First-principles data

Calculations on Hf2Si2SeS (P4mm) (ε_[001] = +1%, uniaxial) with rev-vdW-DF2 yield an energy relative to the unstrained cell of 0.495 meV/atom and a uniaxial stress, positive in tension of 0.955 GPa.
With PET-OMat-S (machine-learned potential), we obtain for PdFeTe2Se2 (P2/m) (remark: doubtful: it relaxed to a cell whose proportions differ from the given one's by over 8%; without LO-TO splitting) a highest zone-center phonon frequency of 253 cm-1.
With SevenNet-l3i5+D3(BJ) (machine-learned potential), we obtain for CSn3O8 (R3m) a lowest optical phonon at the zone centre (negative if imaginary) of -209.4 cm⁻¹.
Calculations on Ga5AlN6 (P3m1) (ε_biax = -1.5% in the (0001) plane, all other strains zero) with DFT-PBEsol yield a mean electron effective mass of 0.21 m_e.
Calculations on TaTiN2 (P-6m2) with MACE-MPA-0 (machine-learned potential) yield a lowest optical phonon at the zone centre (negative if imaginary) of 177.5 cm⁻¹.
With PBE+D3(BJ), we obtain for rutile tin dioxide a hole mass (harmonic mean over directions) of 1.441 m_e.
Calculations on ScInGaN3 (Imm2) (+1.2% equibiaxial strain in (001)) with DFT-PBEsol yield a lowest optical phonon at the zone centre (negative if imaginary) of 117.5 cm⁻¹, a mean electronic relative permittivity of 7.002 and a long-wavelength refractive index (mean over directions) of 2.646.
With DFT-r2SCAN, we obtain for TaWS2Se2 (P3m1) (+1.5% biaxial strain in the (0001) plane) (remark: doubtful: the average over energy may be far from the value at the Fermi level itself, and can even change the other way) a density of states within about 0.2 eV of the Fermi level of 0.428 states/eV per atom.
Calculations on TiTaO4 (P-42_1m) (-0.75% equibiaxial strain in (001)) with MACE-MPA-0 (machine-learned potential) yield a volume of 11.4 Å³/atom.
Calculations on Pd4Ga3Si (R3) with PET-MAD-S 1.6 (machine-learned potential) yield a volume of 14.5 Å³/atom.
With DFT-PBE, we obtain for Li2CuTlAs2 (R3m) (under 10 GPa) a density of states within about 0.2 eV of the Fermi level of 0.107 states/eV per atom.
With PET-OMat-S (machine-learned potential), we obtain for MnFeCoNi9 (P4mm) a shear modulus (Hill average) of 92.59 GPa, a Young's modulus (Hill average) of 236.2 GPa, an elastic constant C11 of 248.8 GPa, an elastic constant C12 of 137.8 GPa, an elastic constant C13 of 139.0 GPa and an elastic constant C33 of 248.9 GPa.
Calculations on diiridium phosphide (Fm-3m) with DFT-PBE yield a volume of 14.5 Å³/atom. Measurements on it find a volume of 14.19 Å³/atom (diffraction).
With PET-OMat-S (machine-learned potential), we obtain for SrCaCu2Sb2 (P-3m1) a shear modulus (Hill average) of 32.51 GPa, a Young's modulus (Hill average) of 79.94 GPa, an elastic constant C11 of 121.4 GPa, an elastic constant C12 of 35.65 GPa, an elastic constant C13 of 26.51 GPa and an elastic constant C33 of 56.56 GPa.
With DFT-r2SCAN, we obtain for GeSiO4 (I41md) (remark: doubtful: it includes the strain energy of another functional's geometry) a formation energy of -2.28 eV/atom.
Calculations on cadmium chloride (R-3m) (+1% equibiaxial strain in (0001)) with PBE+D3(BJ) yield a strain normal to the (0001) plane of -0.993 %.
With HSE03, we obtain for In2AlAs3 (Imm2) (using the In2GaAs3 cell parameters) a theoretical band gap of 0.98 eV.
With PBE+D3(BJ), we obtain for InSbNP (P3m1) (ε_biax = +2% in the (0001) plane, all other strains zero) an energy relative to the unstrained cell of 10.93 meV/atom and a mean in-plane stress, positive in tension of 3.795 GPa.
Calculations on BaPbZr2O6 (P4/mmm) (ε_[110] = +3%, uniaxial) with HSE06@PBE yield a theoretical band gap of 4.63 eV.
Calculations on Li4Co3NiO8 (R-3m) with DFT-PBEsol (remark: doubtful) yield a net magnetic moment of 0.06 μB/atom.
With DFT-PBE, we obtain for NdNi2Ge2 (I4/mmm) a formation energy of -0.64 eV/atom.
Calculations on Hf2CSi (Pmmn) with PET-OMat-S (machine-learned potential) yield a volume of 15.8 Å³/atom.
With DFT-r2SCAN, we obtain for thorium dodecaboride (Fm-3m) (-1.2% equibiaxial strain in (111)) a volume of 8.3 Å³/atom.
Calculations on a sheet of In2TeSe (-2% biaxial strain in its plane) with DFT-PBE yield a theoretical smallest direct gap of 1.102 eV.